With r²SCAN, we obtain for Sn<sub>2</sub>AuSr (Cmcm, orthorhombic) an optical absorption per unit volume of a small spherical particle in water between 400 and 700 nm of 17 μm²/μm³ and an optical absorption per unit volume of a small spherical particle in water between 700 and 1350 nm of 7.2 μm²/μm³.
Calculations on Pd<sub>21</sub>Ce<sub>2</sub>Si<sub>6</sub> (Fm-3m, cubic) with r²SCAN yield a net magnetization of 0.043 T and a spin polarization at E<sub>F</sub> of 23 %.
With r²SCAN, we obtain for AlGaPd<sub>4</sub>La<sub>2</sub> (P-3m1, trigonal) (remark: metallic, and in good metals electrons carry most of the heat) a K/G of 2.87, a longitudinal speed of sound of 4.08 km/s, a S-wave velocity V<sub>S</sub> of 1.99 km/s, an average acoustic velocity of 2.24 km/s, a T<sub>D</sub> of 243 K and an amorphous limit of the lattice thermal conductivity of 0.60 W/m-K.
Calculations on TaNb12Au3 (Pmmm) with r²SCAN yield a width of the energy range where the principal components of Re ε differ in sign of 0.00 eV and an average interband dielectric loss factor ε″ over the 800–2500 nm band of 73.
With r²SCAN, we obtain for SrZn2In2 (I4/mmm) a magnitude of e²qQ/h at the Zn site of 6.90 MHz, a highest NQR transition frequency for Zn of 2.07 MHz, an electric field gradient V<sub>zz</sub> at In of -7.78 ×10²¹ V/m², an electric field gradient asymmetry η at the indium nucleus of 0.00, a magnitude of e²qQ/h at the In site of 145 MHz and a highest NQR transition frequency for In of 24.2 MHz.
Calculations on CeK<sub>2</sub>SbSe<sub>4</sub> (P2/m, monoclinic) with r2SCAN+rVV10 yield a calculated lowest direct bandgap of 0.50 eV and a calculated band gap including spin-orbit coupling of 0.39 eV.
With r²SCAN, we obtain for RbSrNbO4 (P21/m) a volume per atom of 21.1 Å³ per atom.
With r2SCAN+rVV10, we obtain for Al(SH)S (Pm) an effective mass of holes in a direction inclined at 19° to [10−1] of 1.0 m0, an effective mass of holes in a direction inclined at 20° to [101] of 1.3 m0 and an effective hole mass parallel to b of 3.3 m0.
Calculations on Ti<sub>3</sub>Mn<sub>5</sub>Ca<sub>5</sub>Sr<sub>3</sub>O<sub>24</sub> (P1, triclinic) with r2SCAN+U yield an effective mass of electrons of 0.56 m0.
Calculations on Ti<sub>3</sub>Zr<sub>3</sub>GeSi<sub>2</sub> (P-62m, hexagonal) with r²SCAN yield a N(E<sub>F</sub>) of 0.57 per eV per atom.
With r²SCAN, we obtain for TaRa<sub>2</sub>Li<sub>3</sub>N<sub>4</sub> (C2/c, monoclinic) a volume per atom of 16.2 Å³ per atom.
Experiment gives SrTiO3 (tausonite, cubic perovskite, Pm-3m) a density of 5.12 g/cm³. Calculations on SrTiO3 (R-3) with r²SCAN yield a hull distance of 126 meV per atom, a cohesive energy (E<sub>coh</sub>) of 6.33 eV per atom and a volumetric mass density of 4.61 g/cm³.
Calculations on K<sub>8</sub>I<sub>3</sub>Br<sub>4</sub>Cl (R-3m, rhombohedral) with r2SCAN+rVV10 yield a m* of holes parallel to the (001) plane of 2.8 m0 and an effective mass of holes in the c direction of 21 m0.
With r2SCAN+rVV10, we obtain for C<sub>2</sub>H<sub>12</sub>N<sub>2</sub>O<sub>7</sub>P<sub>2</sub> (P-1, triclinic) an effective mass of electrons of 0.76 m0.
With r2SCAN+U, we obtain for K<sub>2</sub>Co(HPO<sub>3</sub>)<sub>2</sub>·2H<sub>2</sub>O (C2/m, monoclinic) an antiferromagnetic transition temperature of 1.9 K, a T<sub>MF</sub> of 5.0 K, a paramagnetic Curie temperature θ<sub>p</sub> of -5.1 K, a total magnon bandwidth W<sub>mag</sub> of 0.87 meV and a speed of the fastest magnons of 0.60 km/s.
Calculations on Sn<sub>2</sub>ZnAuBa<sub>2</sub> (P-6m2, hexagonal) with r²SCAN yield an imaginary part of the dielectric constant due to interband transitions at 0.5 eV of 14, an imaginary part of the dielectric constant due to interband transitions at 0.75 eV of 18, an imaginary part of the dielectric constant due to interband transitions at 1 eV of 15, an imaginary part of the dielectric constant due to interband transitions at 1.25 eV of 25, an imaginary part of the dielectric constant due to interband transitions at 1.5 eV of 14 and an imaginary part of the dielectric constant due to interband transitions at 2 eV of 15.
With r²SCAN, we obtain for PbTeF<sub>6</sub> (P2<sub>1</sub>/c, monoclinic) an effective mass of electrons of 2.20 m0.
With r²SCAN, we obtain for SnAu<sub>14</sub>Cr (Amm2, orthorhombic) an electron occupation of the 5p subshell per tin atom of 2.9 and a centre of gravity of the occupied Sn 5p states with respect to the Fermi energy of -4.33 eV.
In experiments on C7H5O2Cl (P-1), the volume is 11.12 Å³/atom (200 K, diffraction). Calculations on chlorobenzoic acid (C<sub>7</sub>H<sub>5</sub>O<sub>2</sub>Cl) (P-1, triclinic) with r2SCAN+rVV10 yield a volume per atom of 10.4 Å³ per atom.
With r²SCAN, we obtain for YMgAu2Al2 (P-3m1) a product of resistivity and electron mean free path along the least favourable axis of 16.3 ×10⁻¹⁶ Ω m².
With r2SCAN shifted to the HSE06 gap, we obtain for Ba2CaAg2CuF14 (C2/c) a long-wavelength index of refraction of 2.66, a clamped-ion dielectric permittivity ε(∞) of 7.09, a real refractive index (589 nm) of 1.91, a long-wavelength birefringence of 1.291, a birefringence Δn at 589 nm of 0.183 and a direct absorption onset at α = 1 μm⁻¹ of 0.90 eV.
Calculations on C<sub>8</sub>H<sub>4</sub>F<sub>4</sub>O (P2<sub>1</sub>/c, monoclinic) with r2SCAN+rVV10 yield an electron occupation of the 2p subshell per fluorine atom of 5.2 and a fluorine 2p band centre (filled states only, valence band top at zero) of -5.60 eV.
With r²SCAN, we obtain for Ga<sub>2</sub>CuMn (P4/mmm, tetragonal) a single-crystal elastic constant C11 of 167 GPa, a single-crystal elastic constant C12 of 80.5 GPa, a single-crystal elastic constant C13 of 70.4 GPa, a single-crystal elastic constant C33 of 135 GPa, a single-crystal elastic constant C44 of 60.4 GPa and a single-crystal elastic constant C66 of 68.3 GPa.
Calculations on Ag8InSn2 (C2/m) with r²SCAN yield a reflectivity (450 nm) of 66 %, a reflectivity (550 nm) of 67 %, a reflectivity (633 nm) of 68 % and a reflectivity (650 nm) of 68 %.